Computed values

When Zr4Sn8S11ClSe12 in P3m1 is calculated with r²SCAN+D3(BJ), the lattice constant a is 7.509 Å and the lattice constant c is 18.26 Å. We ran hybrid DFT (HSE06) on the Ca3Ag2Zn (110) surface in P4/mmm, #123 (film 5.1 angstroms in thickness) and found that its work function is 2.8 eV. We ran hybrid DFT (HSE06) on the neutral Se self-interstitial in Sn2SSe2Te in C2/m, #12 (24-atom simulation cell, with respect to the elemental phases) and found that its defect formation energy is 0.8 eV. When Sn2GeC in C2/m is calculated with PET-OMAD-S (machine-learned potential), the shear modulus (Hill average) is 31.45 GPa, the Young's modulus (Hill average) is 82.79 GPa, the highest zone-centre vibration of the computed cell is 599.4 cm⁻¹, the Poisson's ratio (Hill average) is 0.316, the Vickers hardness (empirical estimate) is 4.749 GPa and the longitudinal speed of sound in a polycrystal is 4.344 km/s. When the (100) surface of WPtCu in P4/nmm (4.1 Å film) is calculated with DFT-LDA, the work function is 4.9 eV. We ran optB88-vdW on β-AgI and found that its volume is 36 Å³ per atom. As measured, AgI (P63mc) has a volume of 34.03 Å³/atom (diffraction). When the Pb2SSe (101) surface in P4/nmm, #129 (film 12.3 angstroms in thickness) is calculated with DFT (r2SCAN), the surface energy is 0.4 J/m². We ran DFT (r2SCAN) on Cs2AgAuBr5Cl in Fmm2, #42 and found that its density is 4.964 g/cm³, its mean distance to the nearest neighbour is 2.734 Å, its lattice constant a is 10.82 Å, its lattice constant b is 11.64 Å, its lattice constant c is 10.68 Å and its mean distance from Cl to its nearest neighbour is 2.356 Å. When alpha-LiBi is calculated with vdW-DF-C09, the density of states within about 0.2 eV of the Fermi level is 0.330 states/eV per atom and the mean Fermi velocity is 13.52 10⁵ m/s. We ran hybrid DFT (HSE06) on the IrPdGe2 (100) surface in Pmn21, #31 (film 3.6 angstroms in thickness) (remark: doubtful: it includes the strain energy of another functional's geometry) and found that its surface energy is 1.3 J/m². When AgCu in Cmmm, #65 is calculated with DFT-LDA, the density of states within about 0.2 eV of the Fermi level is 0.282 states/eV per atom. When the (100) surface of RbMgMnCl6 in C2 (9.8 Å film) is calculated with DFT (PBEsol), the largest spin moment on one atom is 3.562 μB.